PBE0@PBE gives Br<sub>12</sub>CsPb<sub>4</sub>Tl<sub>3</sub> in Pm a computed bandgap energy of 4.24 eV.

DFT (PBEsol) predicts that rutile-type O<sub>2</sub>Si(110) surface (film 14.8 angstroms in thickness) has a computed bandgap energy of 3.90 eV. In the lab, bulk O2Si (P42/mnm) shows an optical gap of 8.75 eV (single crystal, 290 K, optical absorption threshold).

HSE03 predicts that a sheet of MoPBr in P63mc (2 layers) (remark: doubtful: the step to a band edge, which was taken from another method's bands, may not hold here) has a computed bandgap energy of 0.00 eV.

DFT (PBE) gives ZnCdTe2 in P-4m2 a computed bandgap energy of 0.76 eV.

PBE0@PBE gives CdHgS<sub>3</sub>Zn(010) surface in Imm2 (film 4.0 angstroms in thickness) a computed bandgap energy of 3.46 eV.

DFT (PBE) predicts that CdLi<sub>4</sub>P<sub>2</sub> in R-3m has a computed bandgap energy of 0.71 eV.

WC gives beta-O<sub>7</sub>Si<sub>2</sub>Y<sub>2</sub> a computed bandgap energy of 4.88 eV.

DFT (LDA) gives NbSe<sub>7</sub>TaTeW<sub>2</sub> in Cm a computed bandgap energy of 0.00 eV.

rev-vdW-DF2 predicts that a freestanding sheet of PbSe in Cmcm (3-layer slab) has a computed bandgap energy of 0.96 eV. Measurements on bulk PbSe (Fm-3m) find a band gap of 0.26 eV (295 K, optical absorption edge).

DFT (PBEsol) gives GeNiTi half-Heusler a computed bandgap energy of 0.65 eV.

PBE0 gives ordered GaP<sub>0.6</sub>As<sub>0.4</sub>(11-20) surface in R3m (film 5.9 angstroms in thickness) a computed bandgap energy of 1.69 eV. As measured, bulk GaP0.6As0.4 (alloy, F-43m) has a band gap of 2.1 eV (300 K).

HSE06@PBE gives Si2GeO6 in C222 a computed bandgap energy of 6.36 eV.